Formula	Symmetry	System	Method	Result	measured
β-cristobalite silicon(IV) oxide	I-42d	-	HSE06	computed minimum direct band gap 7.604 eV	SiO2 (P42/mnm): optical gap = 8.75 eV (single crystal, 290 K, optical absorption threshold)
ReSeS	P2/m	-	rVV10	average DOS within approximately ±0.4 eV of the Fermi level 0.379 states/eV per atom; arithmetic mean of the Voigt and Reuss shear moduli 27.81 GPa; E$_{VRH}$ 71.35 GPa; VRH Poisson's ratio 0.283	-
Ag$_{2}$MgSc$_{3}$	P4/mmm	-	PBEsol	formation energy per atom -0.21 eV atom⁻¹	-
Ba$_{4}$AsTe$_{2}$I	I4/mmm	on the lattice of Ba4SbTe2I	HSE06	computed minimum direct band gap 1.561 eV	-
ZnInYLa	F-43m	-	r2SCAN	density ρ 6.272 g/cm^3; average nearest-neighbor distance ⟨d$_{NN}$⟩ 3.274 Å; lattice parameter along the a axis 7.560 Å; mean In-site bond distance (CN = 8) 3.274 Å	-
ZrSc$_{2}$N$_{3}$	Immm	-1.5% uniaxial strain along [010]	r2SCAN	average DOS within approximately ±0.2 eV of the Fermi level 0.184 states/eV per atom; elastic strain energy 3.750 meV/atom; uniaxial stress (+ tensile, − compressive) -7.137 GPa	-
K$_{2}$RbNaOI$_{2}$	I4mm	-	HSE06	atomic volume 35.1 Å^3/atom	-
Cu2In	Cmcm	+1% biaxial strain in the (001) plane	MS-B86bl	average DOS within approximately ±0.2 eV of the Fermi level 0.276 states/eV per atom	-